Simulation summary

ReMnIr6 [P4/mmm]; r2SCAN; atomic volume 14 Å³ per atom
Li₂Si [R-3m, No. 166]; r2SCAN; atomic volume 17 Å³ per atom
MgNi₂Si₂ [Cmcm, No. 63]; r2SCAN; atomic volume 14 Å³ per atom
TiV₂O₄ [Fd-3m, No. 227]; HSE06; atomic volume 11 Å³ per atom
β-BaZn2As2 [I4/mmm]; r²SCAN+rVV10; atomic volume 23 Å³ per atom [experiment: BaZn2As2 (Pnma): volume 23.19 Å³/atom (diffraction)]
Ti₄Al₃ [P6/mmm, No. 191]; r²SCAN+rVV10; atomic volume 16 Å³ per atom
In₃CrF₆ [Pnnm, No. 58]; r²SCAN+U; atomic volume 18 Å³ per atom
Na2UO4 [Pccn]; r²SCANh; atomic volume 15 Å³ per atom [experiment: volume 14.49 Å³/atom (diffraction)]